With HSE06@PBE, we obtain for tetragonal WO3 [P4/nmm] (uniaxially strained by +1% along [110]) a theoretical band gap of 2.19 eV. Experiment gives WO3 (P21/c) a band gap of 2.7 eV (n-type).

Calculations on tetragonal TlInSe2 [I4/mcm] with HSE06@PBE yield a theoretical band gap of 1.13 eV. When it is measured, the band gap is 1.18 eV (300 K, optical absorption edge).

Calculations on NaLiTi2O4 [C2/m] with PBEsol yield a theoretical band gap of 0.00 eV.

With PBE, we obtain for NaSc2AgO4 [C2/m] a theoretical band gap of 2.24 eV.